DFT results

ZnIn₂SnN₄ (I4̄2m); r2SCAN+rVV10; volume 14.4 Å³ per atom
V5Si3 (I4/mcm); r²SCAN; volume 12.8 Å³ per atom; vs experiment: volume = 13.21 Å³/atom (diffraction)
Nb₇Co₆Pt₂Au₄Hg₂Sn₇ (Amm2); r²SCAN; volume 17.8 Å³ per atom
Li₂Zr₇N₁₀ (C2/m); r²SCAN; volume 13.6 Å³ per atom
Pb2Sb3O9F (R-3); HSE06+D3; volume 15.4 Å³ per atom
Dy2Ru2Sn (C2/c); r²SCAN; volume 21.3 Å³ per atom
KTlLa₂Se₄ (R3̄m); r2SCAN+rVV10; volume 31.8 Å³ per atom
Y₄ThN₅ (I4/m); r²SCAN; volume 15.2 Å³ per atom
Sc₂Zr₃PbB₈Bi (P3m1); r²SCAN; volume 13.6 Å³ per atom
CsLiCu₂S₄ (I4̄2m); r2SCAN+rVV10; volume 21.8 Å³ per atom
ScAuPb (F-43m); r2SCANh; volume 23.5 Å³ per atom
hcp Ru; r²SCAN; volume 13.5 Å³ per atom; vs experiment: volume = 13.57 Å³/atom (diffraction)
KSbO₃ (R3̄); r²SCAN; volume 15.4 Å³ per atom; vs experiment: volume = 15.11 Å³/atom (diffraction)
KInB₂N₂ (P6₃/mmc); r²SCAN; volume 21.1 Å³ per atom
ThCuAsO (P4/nmm); r²SCAN; volume 16.6 Å³ per atom
Mg₄As₂Te (Fd3̄m); r²SCAN; volume 26.3 Å³ per atom
Co₆Ga₂N (I4/mmm); r²SCAN; volume 10.6 Å³ per atom
Ac₂MgSiN₄ (P2₁/m); r²SCAN; volume 14.9 Å³ per atom
PaPt₃ (P6₃/mmc); r²SCAN; volume 18.0 Å³ per atom
CsRh4Pd4Zn2As4 (P4/mmm); r2SCAN+rVV10; volume 17.9 Å³ per atom
NaGdCd₁₀O₈S₄ (P1); r²SCAN; volume 19.0 Å³ per atom
Pb₂CdS₃ (P3̄m1); r2SCAN+rVV10; volume 24.0 Å³ per atom
Sr5Al5Ge (P-6m2); r2SCAN+rVV10; volume 27.7 Å³ per atom
Gd2MgSiO6 (P21/c); r²SCAN; volume 10.5 Å³ per atom
perovskite CdVO₃ (Pnma); r²SCAN; volume 10.6 Å³ per atom
MgIn₂SiAs₄ (I4̄2m); r²SCAN; volume 25.9 Å³ per atom
WAl₁₂ (Im3̄); r²SCAN; volume 16.5 Å³ per atom
Pb₂Sb₃O₉Br (P3̄); HSE06+D3; volume 16.7 Å³ per atom
Mo₁₅As₁₁ (Cm); r²SCAN; volume 17.3 Å³ per atom
Pa₃ZrN₄ (Cmmm); r²SCAN; volume 14.3 Å³ per atom
La₁₁TcTe₁₂S₆ (Cm); r2SCANh; volume 32.8 Å³ per atom
Sr₄Ca₆(O₂)(PO₄)₆ (P3); r²SCAN; volume 13.2 Å³ per atom